corundum-type dirhodium trioxide was studied in BLYP, where its formation energy per atom equals -0.77 eV atom⁻¹. When Rh2O3 (phase not stated) is measured, the formation enthalpy is -383 kJ/mol (298 K).

MoPt2-type VPt₂ in Immm, No. 71 was studied in MACE-MPA-0 (a learned potential that was trained on PBE), at its own relaxed structure and not DFT's, where its formation energy per atom equals -0.54 eV atom⁻¹. In experiments on VPt2 (Immm), the formation enthalpy is -111.6 kJ/mol (direct synthesis calorimetry at 1473 K).

Within DFT (LDA), rhombohedral triniobium octabromide (Nb₃Br₈) in R3̄m, No. 166 is found to have a calculated smallest direct gap of 0.06 eV. Experiment gives Nb3Br8 (R-3m) an optical gap of 0.37 eV (layer-dimerized low-temperature phase, single crystal, FTIR transmission spectroscopy).

Within r²SCAN+rVV10 with independent particles and G0W0's gap, where absorption reaches 1 per μm, fluorite-type SrCl2 in Fm-3m (on the r2SCAN+rVV10 structure) (remark: by direct transitions alone, 0.72 eV above the indirect gap) is found to have a calculated Eg (optical) of 8.83 eV. Experiment gives it a band gap of 7.5 eV (Cl K and L2).